{"compound": "demicheleite-(Cl) (BiSCl)", "system": "pressure: 1.5 GPa", "method": "r²SCAN+D3(BJ)", "lattice constant a [Å]": 7.702, "lattice constant b [Å]": 3.962, "lattice constant c [Å]": 9.631, "density [g/cm³]": 6.248, "mean distance to the nearest neighbour [Å]": 2.716, "shortest distance from S to its first shell of neighbours [Å]": 2.618, "observed": "BiSCl (Pnma): a = 7.7, b = 4, c = 9.87 Å (diffraction, on the paper's own axes); BiSCl (Pnma) at ambient pressure: density 6.04 g/cm³ (298 K, X-ray)"}
{"compound": "Mo1 O6 W2", "space_group": "No. 156", "method": "r²SCAN+rVV10", "volume [Å³ per atom]": 11.2}
{"compound": "stannite-type Cu2ZnGeSe4", "system": "under biaxial strain of +3% in the (001) plane", "method": "PBE+D3(BJ)", "volume [Å³ per atom]": 22.4, "observed": "unstrained Cu2ZnGeSe4 (I-42m): volume 21.73 Å³/atom (diffraction)"}
{"compound": "Ga2TeSe", "space_group": "R3m", "system": "-2% biaxial strain in the (0001) plane", "method": "SevenNet-0+D3(BJ) (machine-learned potential)", "energy relative to the unstrained cell [meV/atom]": 5.195, "mean in-plane stress, positive in tension [GPa]": -1.579}
{"compound": "Bi1 Li3 Te4", "space_group": "No. 121", "method": "PET-OMAD-S (machine-learned potential)", "remark": "without LO-TO splitting", "highest zone-center phonon frequency [cm⁻¹]": 374}
{"compound": "α-SnO", "space_group": "P4/nmm", "system": "+3.6% biaxial strain in the (001) plane", "method": "PBE+D3", "remark": "without LO-TO splitting", "highest zone-center phonon frequency [cm⁻¹]": 367}
{"compound": "Al3 In2 N8 Y3", "space_group": "No. 8", "method": "SevenNet-0 (machine-learned potential)", "bulk modulus [GPa]": 122}
{"compound": "Mn1 W3", "space_group": "No. 223", "method": "revPBE", "remark": "doubtful", "theoretical band gap [eV]": 0.00}
{"compound": "Mg1 O3 Zn2", "space_group": "No. 156", "system": "-3% biaxial strain in (0001), no Poisson relaxation", "method": "CHGNet 0.3.0 (machine-learned potential)", "energy relative to the unstrained cell [meV/atom]": 19.84, "mean in-plane stress, positive in tension [GPa]": -9.155}
{"compound": "Hf1 Nb1 O6 Pb2", "space_group": "No. 160", "system": "pressure: 9 GPa", "method": "r2SCAN", "density of states at the Fermi level [states/eV per atom]": 0.426}
{"compound": "As2 B5 P3", "space_group": "No. 160", "system": "+3% biaxial strain in (0001), no Poisson relaxation", "method": "LDA", "mean electron effective mass [electron masses]": 0.34}
{"compound": "W3CoGe2Si6", "space_group": "C2/m", "method": "PBE", "formation energy [eV per atom]": -0.12}
{"compound": "Hf1 Si4 Ti3", "space_group": "No. 6", "system": "under biaxial strain of -2% in the (001) plane", "method": "rSCAN", "density of states within about 0.2 eV of the Fermi level [states/eV per atom]": 0.275}
{"compound": "Fe1 Pd1", "space_group": "No. 187", "method": "revPBE", "remark": "doubtful: it includes the strain energy of another functional's geometry", "formation energy [eV per atom]": 0.02}
{"compound": "Cl3 I3 La2", "space_group": "No. 38", "method": "GW (G0W0 from PBE)", "theoretical band gap [eV]": 4.86}
{"compound": "Ga1 P1", "space_group": "No. 166", "method": "HSE06@PBE", "theoretical band gap [eV]": 1.43, "observed": "Ga1 P1 (F-43m): band gap 2.24 eV (p-type)"}
{"compound": "LiIrIn2", "space_group": "Fm-3m", "method": "PBEsol", "remark": "doubtful", "density [g/cm³]": 10.67}
{"compound": "Ag3 As1 Bi2 S6", "space_group": "No. 164", "method": "PBE", "volume [Å³ per atom]": 21.4}
{"compound": "ThSbS", "space_group": "P4/nmm", "method": "PBEsol", "volume [Å³ per atom]": 24.1}
{"compound": "Ga1 O7 P1 Pb3", "space_group": "No. 186", "method": "PBE", "volume [Å³ per atom]": 16.9}
{"compound": "O2 W1", "space_group": "No. 194", "method": "LDA", "volume [Å³ per atom]": 11.1, "observed": "O2 W1 (P21/c): volume 11.09 Å³/atom (diffraction)"}
{"compound": "As4 Mg3 Zn3", "space_group": "No. 111", "method": "PET-OMat-S (machine-learned potential)", "lowest optical phonon at the zone centre (negative if imaginary) [cm⁻¹]": -64.41}
{"compound": "S4 Sn1 Zr1", "space_group": "No. 164", "method": "PBE+D3(BJ)", "volume [Å³ per atom]": 22.1}
{"compound": "C1 Si1", "space_group": "No. 187", "method": "PBEsol", "density of states within about 0.2 eV of the Fermi level [states/eV per atom]": 0.284, "mean Fermi velocity [10⁵ m/s]": 10.83, "energy relative to the Cm structure [meV/atom]": 383.0}
{"compound": "SrAg2Al2", "space_group": "I4/mmm", "method": "LDA", "lowest optical phonon at the zone centre (negative if imaginary) [cm⁻¹]": 41.50}
{"compound": "TiAl", "space_group": "P-6m2", "system": "+1% biaxial strain in the (0001) plane", "method": "EAM (force field)", "volume [Å³ per atom]": 16.8}
{"compound": "Ag2 Cu1 O3", "space_group": "No. 15", "system": "uniaxial strain ε = +1.5% along [100]", "method": "PBEsol", "density of states within about 0.4 eV of the Fermi level [states/eV per atom]": 0.496, "energy relative to the unstrained cell [meV/atom]": 0.468, "uniaxial stress, positive in tension [GPa]": 0.773}
{"compound": "hexagonal SrMnO3", "space_group": "No. 194", "system": "-4.5% biaxial strain in (0001), no Poisson relaxation", "method": "PBE", "remark": "not the ground state; doubtful", "energy relative to the unstrained cell [meV/atom]": 52.96}
{"compound": "Al2 Mo1 W1", "space_group": "No. 12", "method": "PBEsol", "density of states within about 0.2 eV of the Fermi level [states/eV per atom]": 0.514, "mean Fermi velocity [10⁵ m/s]": 6.466}
{"compound": "Hf1 O6 Pb2 Ti1", "space_group": "No. 225", "method": "r2SCAN", "theoretical smallest direct gap [eV]": 2.965}
{"compound": "Co1 F5 Sc1", "space_group": "No. 63", "method": "PBE+U", "net magnetic moment [μB per atom]": 0.00}
{"compound": "C3 Ge1 Pb4", "space_group": "No. 156", "method": "LDA", "remark": "doubtful: it includes the strain energy of another functional's geometry", "formation energy [eV per atom]": 1.30}